First-principles data

LaTlSe2 (R-3m) by hybrid DFT (HSE06) -> calculated Eg^dir 2.72 eV
Ge2Sb2S5 (P-3m1) by r²SCAN+rVV10 -> G-modulus 19 GPa, tensile modulus 46 GPa
ErPm3 (P63/mmc) by DFT-PBEsol -> bulk elastic modulus 39 GPa
Ag2SrGeTe4 (I222) by Boltzmann equation in r²SCAN+rVV10 -> mean fractional phonon linewidth at room temperature from r²SCAN Boltzmann transport calculations 20.13 %
Al2Ni(331) slab (Fm-3m), NM calculation by DFT (r2SCAN) -> surface energy γ 1.67 J/m^2
Al2InN3 (Cmc21) by G0W0 with the Wannier-Mott model (from r²SCAN) (remark: with the binding by the Wannier-Mott model) -> calculated Eg^opt (G0W0+BSE) 3.81 eV, lowest zero-momentum exciton energy EX (G0W0/BSE) 3.81 eV
BiLaBa(001) slab (I4/mmm) by DFT (r2SCAN) -> surface energy γ 0.26 J/m^2
Mo2TeSe3 (P3m1) by hybrid DFT (HSE06) -> calculated Eg^dir 1.35 eV [measured: Mo2TeSe3 (alloy, P63/mmc): optical gap = 1.42 eV (1 layer, photoluminescence peak)]